Q: What does PET-OMat-S (machine-learned potential) give for NiK4P2 (R-3m) (remark: not the ground state)?
A: The stiffness matrix element C44 is 5.34 GPa, the Hill-averaged Poisson ratio is 0.303, the aggregate compressional wave velocity V_P is 3.837 km s⁻¹, the polycrystalline transverse sound velocity is 2.041 km s⁻¹ and the Debye temperature derived from elastic moduli is 210.7 K.

Q: What does r²SCAN give for Ga2Y2Sc3N7 (R3m) (+2.4% isotropic strain within the (0001) plane)?
A: The out-of-plane strain normal to (0001) is -1.120 %.

Q: What does GGA-PBEsol give for RuPtAl (Cmcm)?
A: The enthalpy of formation is -0.45 eV atom⁻¹.

Task: estimate the r²SCAN result for PtTaSi (Pnma).
Answer: a-axis lattice constant 6.442 angstrom, b-axis lattice constant 3.804 angstrom, cell parameter along the c axis 7.399 angstrom, density 14.80 g/cm3, average nearest-neighbour interatomic distance 2.472 angstrom and shortest distance between platinum and a neighbouring atom 2.382 angstrom
In the lab, it shows a = 6.399, b = 3.815, c = 7.367 Å (powder XRD, on the paper's own axes).

Q: What does GGA-PBEsol give for Al8V (I4/mmm)?
A: The density is 3.156 g/cm3, the average nearest-neighbour interatomic distance is 2.730 angstrom, the a-axis lattice constant is 8.598 angstrom, the cell parameter along the c axis is 3.797 angstrom and the average of the 12 shortest interatomic distances from the V site is 2.746 angstrom.

Q: What does DFT-LDA give for Al3MgSr (I-4m2)?
A: The mean density of states in a window of roughly ±0.2 eV centred on E_F is 0.267 states/eV per atom.

Q: What does optB88-vdW give for Al4In2As5P (P3m1) (remark: doubtful: it includes the strain energy of another functional's geometry)?
A: The enthalpy of formation is -0.46 eV atom⁻¹.

Q: What does GGA-PBEsol give for Ru2Ag2Co (R3m) (spins up-up-down)?
A: The average nearest-neighbour interatomic distance is 2.614 angstrom.

Task: estimate the GGA-PBEsol result for AlAg2 (Cmmm).
Answer: mean density of states in a window of roughly ±0.2 eV centred on E_F 0.260 states/eV per atom

Q: What does SevenNet-0 (machine-learned potential) give for Sc6As3Sb2Bi (C2/m)?
A: The V/N is 23.3 A^3/atom.

Task: estimate the PET-MAD-S 1.6 (machine-learned potential) result for Sn4GaZn3Sr2 (P-4m2).
Answer: enthalpy of formation -0.39 eV atom⁻¹

Task: estimate the r²SCAN result for ordered Sn0.5Si0.5Sb0.25P0.25As0.5 (C2).
Answer: average of the 4 shortest interatomic distances from the Sn site 2.987 angstrom